orthorhombic Ti8O15 (No. 35) was studied in r2SCAN, where its compression modulus equals 162 GPa.
Within r2SCAN+rVV10, YScN2 (R-3m) is found to have a compression modulus of 190 GPa.
Ca3Ti2O7 (Cmc21) was studied in r2SCAN, where its compression modulus equals 156 GPa.
Within r2SCAN+rVV10, monoclinic NiZnP2S6 (No. 10) is found to have a compression modulus of 38 GPa.
Within r2SCAN, ZrTiSi4 (Amm2) is found to have a compression modulus of 133 GPa.
Within r2SCAN, Sc8RuPd5Cu2 (P4/nmm) is found to have a compression modulus of 115 GPa.
Within r2SCAN+rVV10, monoclinic CdPbTlBr5 (No. 14) is found to have a compression modulus of 21 GPa.
Within r2SCAN, tetragonal ZnCdMgAs2 (No. 137) is found to have a compression modulus of 55 GPa.
tetragonal Mg2Cs3Cl7 (No. 139) was studied in r2SCAN, where its compression modulus equals 25 GPa.
Within r2SCAN+rVV10, tetragonal Zn2HgMgSe4 (No. 121) is found to have a compression modulus of 59 GPa.
CuAsO2 (Pbcm) was studied in r2SCAN+rVV10, where its compression modulus equals 30 GPa.
rhombohedral GaCdSbTe (No. 160) was studied in r2SCAN+rVV10, where its compression modulus equals 48 GPa.
Within LDA, tetragonal Pt5Mn4 (No. 139) is found to have a compression modulus of 218 GPa.
Within r2SCAN+rVV10, Ac3AgSiSe7 (P63) is found to have a compression modulus of 56 GPa.
Within r2SCAN+rVV10, cubic SnRhRuLi (No. 216) is found to have a compression modulus of 168 GPa.
tetragonal Mo8Si15S (No. 99) was studied in r2SCAN, where its compression modulus equals 212 GPa.
Zr3Ru2OsB3 (Amm2) was studied in r2SCAN, where its compression modulus equals 239 GPa.
Within r2SCAN, tetragonal TcSc2 (No. 139) is found to have a compression modulus of 81 GPa.
monoclinic calcium iridate (CaIrO3) (No. 14) was studied in r2SCAN, where its compression modulus equals 172 GPa. Experiment gives CaIrO3 (Cmcm) a bulk modulus of 181 GPa (single crystal, single-crystal compression to 8 GPa).
Within r2SCAN, tetragonal TaSiS (No. 129) is found to have a compression modulus of 58 GPa.
Within r2SCAN, monoclinic NbCuF8 (No. 13) is found to have a compression modulus of 18 GPa.
Within r2SCAN+rVV10, triclinic VZr6Br11 (No. 2) is found to have a compression modulus of 23 GPa.
Within r2SCAN+rVV10, monoclinic AcLaN2 (No. 7) is found to have a compression modulus of 108 GPa.
cubic Co16Ta6Si7 (No. 225) was studied in r2SCAN, where its compression modulus equals 244 GPa.